{"compound": "CoMn2Ni12Pt", "space_group": "I4/mmm", "method": "PET-OMat-S (machine-learned potential)", "frequency of the lowest Γ-point optical mode (negative values denote imaginary frequencies) [cm^-1]": 111.5}
{"compound": "marcasite FeS2", "system": "-0.8% [001] uniaxial strain", "method": "LDA", "volume per atom [Å^3/atom]": 12.7, "lab value": "unstrained FeS2 (Pnnm): volume = 13.61 Å³/atom (diffraction)"}
{"compound": "Se2Zr", "space_group": "P4_2/nmc", "method": "HSE06", "calculated Eg [eV]": 1.18, "lab value": "Se2Zr (P-3m1): band gap = 1.18 eV"}
{"compound": "SrMg2N2", "space_group": "P-3m1", "method": "PBEsol", "one-third of the trace of the high-frequency dielectric tensor": 6.217, "directionally averaged long-wavelength refractive index": 2.493}
{"compound": "HgPbTe2", "space_group": "R-3m", "system": "at 4 gigapascals", "method": "LAK", "electronic density of states near the Fermi level (within about 0.2 eV) [states/eV per atom]": 0.316, "⟨vF⟩ [10⁵ m/s]": 7.066}
{"compound": "CaO2Zn", "space_group": "P3m1", "system": "-3% isotropic strain within the (11-20) plane", "method": "LDA", "strain energy [meV per atom]": 7.867, "⟨σ∥⟩ (tension positive) [GPa]": -2.519}
{"compound": "O4V3", "space_group": "Fd-3m", "system": "+2.4% isotropic strain within the (001) plane", "method": "AM05", "electronic density of states near the Fermi level (within about 0.4 eV) [states/eV per atom]": 0.867, "spin polarization around the Fermi energy [%]": 61.75, "maximum local spin moment [μ_B]": 2.179}
{"compound": "ScGaN2", "space_group": "P4/mmm", "system": "-2.4% uniaxial strain along [100], other dimensions held", "method": "r²SCAN", "strain energy [meV per atom]": 9.071, "uniaxial stress (tension positive) [GPa]": -11.48}
{"compound": "GeS4Sb2", "system": "nanosheet, keeping the GeSb2Se4 lattice", "method": "rev-vdW-DF2", "remark": "doubtful", "work function φ [eV]": 6.37}
{"compound": "CaO4Te", "space_group": "Cmcm", "method": "PBEsol", "enthalpy of formation [eV atom⁻¹]": -1.67}
{"compound": "Co6MoTa", "space_group": "P-6m2", "system": "-0.75% isotropic strain within the (0001) plane", "method": "PET-OMat-S (machine-learned potential)", "volume per atom [Å^3/atom]": 11.6}
{"compound": "half-Heusler NiSbSc", "space_group": "F-43m", "method": "PBEsol", "remark": "doubtful: the gap is so narrow that the bands may be inverted", "electron band mass [m_e]": 0.81}
{"compound": "Cr2F8InLi", "space_group": "I422", "system": "+2.4% biaxial strain parallel to (001), zero out-of-plane strain", "method": "PBE", "electron band mass [m_e]": 0.75}
{"compound": "ZrSi3C4", "space_group": "P3m1", "method": "PBEsol", "density [g cm⁻³]": 3.964, "⟨dNN⟩ [Å]": 1.923, "a-axis length [Å]": 3.188, "lattice parameter c [Å]": 10.64, "average nearest-neighbor distance at the 4-coordinate Zr site [Å]": 2.118}
{"compound": "Ba3O7Sn2", "space_group": "I4/mmm", "method": "PBE", "remark": "without LO-TO splitting", "highest optical phonon frequency at Γ [cm^-1]": 616}
{"compound": "orthorhombic GeS", "system": "+2% [001] uniaxial strain", "method": "LDA", "reciprocal of the direction-averaged inverse hole effective mass [m_e]": 0.357, "lab value": "unstrained GeS (orthorhombic layered, Pnma): hole mass = 2.44 m_e (along c, 77 K, ARPES)"}